According to DFT (r2SCAN), ZnAl2Se4 (P-42m) (+0.75% uniaxial strain along [110]) has a calculated E_g of 2.6 eV. In experiments on unstrained ZnAl2Se4 (I-4), the band gap is 3.52 eV (13 K, optical energy gap).
According to hybrid DFT (HSE06), cubic Hf3N4 (I-43d) (uniaxial [110] strain of +3%, laterally clamped) has a calculated E_g of 2.0 eV. As measured, unstrained Hf3N4 (I-43d) has a band gap of 1.8 eV (at an unstated temperature, by x-ray absorption and emission).
At the DSH level, CdSiS3 (R-3) shows a calculated E_g of 2.4 eV.
At the CAM-B3LYP level, trigonal Bi1 Ge1 In1 S1 (P3m1) shows a calculated E_g of 2.7 eV.
At the hybrid DFT (HSE06) level, rhombohedral Bi1 Na1 Te2 Zr2 (R-3m) (pressurized to 4.5 GPa) shows a calculated E_g of 0.0 eV.
At the r²SCAN+rVV10+SOC level, rhombohedral In1 Lu1 Te2 (R3m) shows a calculated E_g of 0.0 eV.
At the B1WC level, tetragonal Ba1 F5 Lu1 (P4/mmm) shows a calculated E_g of 8.4 eV.
According to vdW-DF3-opt1, FeSi2 (P4/mmm) (+2% uniaxial strain along [001]) has a calculated E_g of 0.0 eV. As measured, unstrained FeSi2 (β, Cmce) has a band gap of 0.85 eV (direct, approximate).
At the GW (G0W0@PBEsol) level, BaSI (C2/m) shows a calculated E_g of 3.1 eV.
According to DFT (PBEsol), hexagonal WSi2 (P6222) has a calculated E_g of 0.0 eV. As measured, WSi2 (hexagonal, P6222) has a band gap of 0.4 eV (film, resistivity vs temperature).
According to DFT-LDA, monoclinic Lu1 O8 Ta2 Y1 (C2) has a calculated E_g of 4.0 eV.
According to hybrid DFT (HSE06), Rb3LuBrCl5 (P1) has a calculated E_g of 6.0 eV.